## Zn6MgO7 (space group No. 12)
rigid-ion Morse (force field) results
volume per atom: 9.1 Å3/atom

## monoclinic gallia, +2.4% biaxial strain in the (001) plane
GFN1-xTB (tight binding) results
volume per atom: 11.6 Å3/atom
experiment: unstrained Ga2O3 (C2/m): volume 10.44 Å³/atom (273 K, diffraction)